InGe (space group Fd-3m)
functional: HISS+SOC
calculated band gap: 0.0 eV

W2RhAl (space group I4/mmm)
functional: DFT-r2SCAN
formation energy: -0.2 eV/atom

PdAuSn4 (space group P4/mmm)
functional: DFT-PBEsol
basal-plane ρλ: 11.01 10⁻¹⁶ Ω m²
ρ0 × λ (∥ c): 10.70 10⁻¹⁶ Ω m²
ν (Hill average): 0.452
isotropic aggregate VP: 3.255 km s⁻¹
polycrystalline transverse sound velocity: 0.966 km s⁻¹
elastic Debye temperature θD: 114.5 K

Rb2SeCl4IBr (space group I4mm)
functional: PBEsol+D3(BJ)-ATM
effective mass of electrons: 0.34 mₑ

CsRb3Se2 (space group P-4m2)
functional: DFT-r2SCAN
lowest zone-centre optic mode frequency (negative when imaginary): 44.30 cm-1

CaNbP (space group P4/nmm), on the lattice of CaZrP
functional: DFT (LDA)
D(E) averaged from about 0.2 eV below to about 0.2 eV above EF: 0.938 states/eV per atom

AgGa3As2Te2 (space group P-4m2)
functional: DFT-PBEsol
arithmetic mean of the Voigt and Reuss shear moduli: 23.60 GPa
Hill Young's modulus EH: 62.27 GPa
C11: 90.92 GPa
C12: 33.25 GPa
C13: 45.61 GPa
C33: 85.52 GPa

2H-CuAlO2 (space group P63/mmc), -2.4% biaxial strain in the (11-20) plane
functional: r2SCAN+D3(BJ)-ATM
V/N: 9 Å³ per atom
measured: unstrained CuAlO2 (P63/mmc): volume = 9.99 Å³/atom (diffraction)